Simulation summary

Calculations on rh-In2O3(0001) (thickness t = 4.9 Å) with revPBE+D3(BJ) yield an IP of 5.39 eV. Experimentally, In2O3 (Ia-3) has an ionisation energy of 8.15 eV. Calculations on an isolated sheet of In3GaTeSe3 (space group Cm, monoclinic) (2L) with PBE+D3 (remark: doubtful) yield an IP of 5.63 eV. Calculations on TaNbSe3(010) (space group P21/m, monoclinic) (thickness t = 5.2 Å) with RPBE yield an IP of 4.57 eV. With DFT-PBE, we obtain for the (111) face of diamond (C) (d_slab = 14.4 Å, hydrogen termination) an IP of 3.52 eV. With DFT-PBE, we obtain for the (010) surface of CdSbS2Br (space group C2/m) (7.8 Å film) an IP of 6.07 eV. Calculations on the (111) surface of Cu2O (space group Pn-3m) (7.3 Å film) with DFT-PBE yield an IP of 4.93 eV. Measurements on it find an ionisation energy of 5.78 eV ((111) face, 90 K, 6 eV laser photoemission). With rSCAN, we obtain for a film, in (100) orientation, of Ga2O3 (thickness ~12 Å, In replacing the outermost Ga atoms) an IP of 7.06 eV. Calculations on an isolated sheet of 3R-WS2 (space group R3m, rhombohedral) (2L) with PBE+D3(BJ) (remark: doubtful) yield an IP of 5.26 eV. Experiment gives WS2 (R3m) an ionisation energy of 5.74 eV (film, 1 layer). Calculations on 2H-AlN(11-20) (thickness t = 9.3 Å) with DFT (r2SCAN) yield an IP of 6.08 eV. Experiment gives AlN (P63mc) an ionisation energy of 9.5 eV (air-exposed epitaxial film, unchanged after sputter and anneal, synchrotron ARUPS). Calculations on the (010) surface of HfZrO4 (space group Pmmn) (5.4 Å film) with DFT-PBE yield an IP of 4.79 eV. With DFT-PBE, we obtain for an isolated sheet of 2H-WSSe (2L) (remark: doubtful) an IP of 5.53 eV. With DFT-PBE, we obtain for SnO2(0001) (space group P3221, trigonal) (thickness t = 10.4 Å) an IP of 7.30 eV. Experiment gives SnO2 (P42/mnm) an ionisation energy of 7.9 eV (valence band maximum relative to vacuum).